DFT results

BaGe2 (I4/mmm) / MACE-MPA-0 (machine-learned potential) / formation energy: -0.29 eV per atom
RuTl₂Cl₂Br₄ (C2/m) / MACE-MPA-0 (machine-learned potential) / volume: 32.1 Å³ per atom
Ni₃FeS₄ (P4̄3m) / DFT (LDA) / magnetic moment: 0.00 μB per atom
ordered Ge₁.₅Si₁.₅C (Pm) / PET-MAD-S 1.6 (machine-learned potential) / volume: 16.2 Å³ per atom
VHf₂B₆ (P6/mmm) / DFT (r2SCAN) / elastic constant C33: 414.4 GPa / elastic constant C44: 237.4 GPa / Poisson's ratio (Hill average): 0.165 / longitudinal speed of sound in a polycrystal: 7.761 km/s / transverse speed of sound in a polycrystal: 4.916 km/s / elastic Debye temperature: 767.0 K
PbMg2Cl6 (P-31m) / DFT (PBEsol) / electron effective mass: 0.83 electron masses
Al₇P₄Sb₃ (R3m) / MACE-MPA-0 (machine-learned potential) / elastic constant C44: 29.03 GPa / Poisson's ratio (Hill average): 0.314 / Vickers hardness (empirical estimate): 4.705 GPa / longitudinal speed of sound in a polycrystal: 5.873 km/s / transverse speed of sound in a polycrystal: 3.058 km/s / elastic Debye temperature: 352.5 K
SnGeSi₄ (Cm) / PET-OMAD-S (machine-learned potential) / lowest optical phonon at the zone centre (negative if imaginary): 72.89 cm⁻¹
Cr₂Ti₂HfN₅ (R3m), R3m order with 10% unlike pairs / hybrid DFT (HSE06) (remark: not the ground state) / largest spin moment on one atom: 2.625 μB
TiSe (Pnma), -2.4% biaxial strain in the (001) plane / DFT (r2SCAN) / volume: 17.1 Å³ per atom; vs experimental value: unstrained TiSe (Pnma): volume 17.56 Å³/atom (diffraction)
C₁₆H₂₂Br₆F₂N₂Sn (P1̄) / r²SCAN+D3(BJ) / volume: 12.3 Å³ per atom; vs experimental value: volume 12.91 Å³/atom (296 K, diffraction)
MnGe₂ (I4/mmm) / PET-OMat-S (machine-learned potential) / elastic constant C44: 86.36 GPa / Poisson's ratio (Hill average): 0.298 / longitudinal speed of sound in a polycrystal: 5.417 km/s / transverse speed of sound in a polycrystal: 2.908 km/s / elastic Debye temperature: 402.0 K
IrKS₂ (R3̄m) / LMBJ / theoretical smallest direct gap: 2.156 eV
B1 InN / PET-OMat-S (machine-learned potential) / volume: 13.1 Å³ per atom; vs experimental value: InN (P63mc): volume 15.39 Å³/atom (diffraction)
Bi₃O₄Br (P4/mmm) / DFT (PBEsol) (remark: without LO-TO splitting) / highest zone-center phonon: 489 cm⁻¹
K₄RbCsCl₆ (C2/m), on the lattice of CsRbK4Br6 / hybrid DFT (HSE06) / theoretical band gap: 5.84 eV
Ag₂O₃ (Fdd2), -2% biaxial strain in the (100) plane / DFT (PBEsol) / volume: 12.0 Å³ per atom; vs experimental value: unstrained Ag2O3 (Fdd2): volume 12.36 Å³/atom (diffraction)
Ti2WHf3 (P4/mmm) / HSEsol / volume: 19.1 Å³ per atom
Pb₃Au₂ (P6₃/mmc) / HISS / theoretical band gap: 0.00 eV
Li₇SbO₆ (R3) / mBJ / electron effective mass: 0.94 electron masses
Ni₅Na₂Ge₄O₁₄ (P1̄) / PBE+U / largest spin moment on one atom: 1.800 μB
BiCu₂LaO₂Se₂ (Cmm2), on the lattice of LaCu2BiO2Te2 / DFT (PBEsol) / onset of strong absorption (10 per μm): 1.317 eV / reflectance at 589 nm: 35.74 % / refractive index at 589 nm: 3.453 / extinction coefficient at 589 nm: 1.290 / refractive index at 193 nm: 1.734 / extinction coefficient at 193 nm: 1.894
Y2MnS4 (Fd-3m), +3% uniaxial strain along [001] / DFT (PBEsol) / hole mass (harmonic mean over directions): 0.420 m_e / largest spin moment on one atom: 4.234 μB / magnetocrystalline anisotropy (positive for an easy axis): -0.001 meV/atom / magnetocrystalline anisotropy per volume (positive for an easy axis): -0.006 MJ/m³ / orbital moment of the most magnetic element: 0.003 μB / energy relative to the unstrained cell: 3.604 meV/atom
Cu3BiSe4 (I-42m) / DFT (PBEsol) / formation energy: -0.16 eV per atom